DFT results

crystal	symmetry	case	functional	volume [Å³/atom]	expt.
HfZr2O3	P-62c, no. 190	-	DFT-HSE06	12.6	-
LuAlCO	R-3m, no. 166	-	DFT-HSE06	12.7	-
RhIr7	Fm-3m, no. 225	-	GFN1-xTB (tight binding)	15.1	-
Sr4CaTe5	I4/mmm, no. 139	-	DFT-PBEsol	35.1	-
TaAg3	P-6m2, no. 187	-	DFT-r2SCAN	17.4	-
ZnTe	P63mc	at 2 GPa	DFT-r2SCAN	27.5	ZnTe (F-43m) at ambient pressure: volume 28.08 Å³/atom (diffraction)
RbK2F3	Immm	-	DFT-PBEsol	20.9	-
Mg6InSn	P4/mmm, no. 123	-	DFT-HSE06	22.4	-